Calculated properties

| compound | symmetry | system | method | remark | result | experiment |
|---|---|---|---|---|---|---|
| Cd3BeS3Te | R3m | - | DFT (PBEsol) | - | volume per atom 23.7 A^3/atom | - |
| Cd2Si2BiAs3 | C2 | - | r2SCAN+rVV10 | - | volume per atom 25.7 A^3/atom | - |
| rock-salt yttrium mononitride | - | - | vdW-DF | - | volume per atom 15.2 A^3/atom | volume = 14.50 Å³/atom (diffraction) |
| orthorhombic lanthanum lutetium cobalt silicide (LaLuCo2Si2) | Imma | ε_[100] = -2.4%, uniaxial | DFT (PBEsol) | - | density of electronic states g(E) within roughly 0.4 eV on either side of the Fermi level 0.571 states/eV per atom; E_strained − E_unstrained 3.849 meV atom⁻¹ | - |
| rhombohedral yttrium indium gallium nitride (Y2In2GaN5) | R-3m | - | HISS | - | average electron effective mass 0.22 m_0 | - |
| monoclinic lanthanum bismuth oxide (La3BiO3) | C2/m | - | hybrid DFT (HSE06) | - | volume per atom 22.4 A^3/atom | - |
| monoclinic nickel aluminum sulfide (NiAl2S4) | C2/m | - | BEEF-vdW | - | volume per atom 20.4 A^3/atom | - |
| rhombohedral tungsten disulphide | - | (0001) in-plane biaxial strain of +3% | GFN1-xTB (tight binding) | doubtful: it relaxed to a cell whose proportions differ from the given one's by over 8% | volume per atom 17.8 A^3/atom | unstrained WS2 (R3m): volume = 17.74 Å³/atom (diffraction) |
| triclinic ordered KI1.5Cl0.5 | P-1 | - | DFT (r2SCAN) | - | static dielectric constant ε0 7.5 | - |
| Mg4Sn3GeSb8 | P1 | - | DFT (PBEsol) | - | directionally averaged hole effective mass (harmonic mean) 0.116 m_0; VRH shear modulus G 15.76 GPa; Young's modulus E in the Hill approximation 41.76 GPa; Poisson's ratio (Voigt–Reuss–Hill average) 0.325; polycrystalline longitudinal sound velocity 3.616 km s⁻¹ | - |
| tetragonal yttrium lutetium vanadium oxide (YLuV2O8) | I-4 | - | r2SCAN+D3(BJ)-ATM | without LO-TO splitting | highest phonon wavenumber at q = 0 (without LO–TO splitting) 849 1/cm | - |
| RbCdInBr6 | P312 | - | DFT-LDA | doubtful | directionally averaged hole effective mass (harmonic mean) 2.122 m_0 | - |
| trigonal scandium silver sulfide (ScAgS2) | P-3m1 | - | DFT-LDA | - | calculated direct gap Eg,dir 0.769 eV | - |
| CuAu-ordered copper indium sulfide | - | (110) in-plane biaxial strain of +1.5% | DFT-LDA | - | E_strained − E_unstrained 2.085 meV atom⁻¹; average in-plane stress (σxx + σyy)/2 (tensile > 0) 1.113 GPa | - |
| tetragonal cesium potassium magnesium arsenide (CsKMg2As2) | P4mm | using the CsKMg2P2 cell parameters | DFT (PBEsol) | - | calculated electronic band gap 1.28 eV | - |
| HfTi2Fe2OsAl6 | Cm | - | DFT (PBEsol) | - | calculated electronic band gap 0.49 eV | - |
| orthorhombic intermetallic TaVNi6 | Cmmm | - | DFT (r2SCAN) | - | lowest optical phonon frequency at Γ (imaginary shown as negative) 116.1 1/cm | - |
| tetragonal intermetallic RuPtCuAl3 | I4/mmm | - | PET-MAD-S 1.6 (machine-learned potential) | - | bulk modulus K 164 GPa | - |
| trigonal magnesium cadmium mercury telluride (MgCdHg4Te6) | P3m1 | (0001) in-plane biaxial strain of +0.5% | hybrid DFT (HSE06) | - | calculated direct gap Eg,dir 0.401 eV; E_strained − E_unstrained 0.376 meV atom⁻¹; average in-plane stress (σxx + σyy)/2 (tensile > 0) 0.377 GPa | - |
| tetragonal ordered Mg0.5Zn0.5O | P4/nmm | external pressure of 2 GPa | DFT-LDA | - | volume per atom 9.2 A^3/atom | - |
| IrRh | R-3m | - | DFT (r2SCAN) | - | a-axis lattice constant 2.703 Å; c-axis lattice parameter 13.22 Å; mass per unit volume 17.56 g/cm³; mean NN distance 2.701 Å; average distance from Ir to its 12 nearest neighbors 2.702 Å | - |
| tetragonal Lu2SbTe | P4/mmm | - | DFT (PBEsol) | - | density of electronic states g(E) within roughly 0.2 eV on either side of the Fermi level 0.354 states/eV per atom; average electron speed at the Fermi level 7.534 10⁵ m/s; VRH shear modulus G 39.45 GPa; Young's modulus E in the Hill approximation 99.98 GPa; c11 120.9 GPa; c12 77.32 GPa | - |
| orthorhombic Al3Ga2PAs4 | Imm2 | - | DD-PBE0 | - | calculated electronic band gap 1.97 eV | - |
| half-Heusler CdCuSb | - | - | DFT (PBEsol) | - | density of electronic states g(E) within roughly 0.2 eV on either side of the Fermi level 0.306 states/eV per atom; average electron speed at the Fermi level 8.727 10⁵ m/s; direction-averaged Drude plasma frequency 5.461 eV; directionally averaged resistivity–mean free path product 15.05 10⁻¹⁶ Ω m² | - |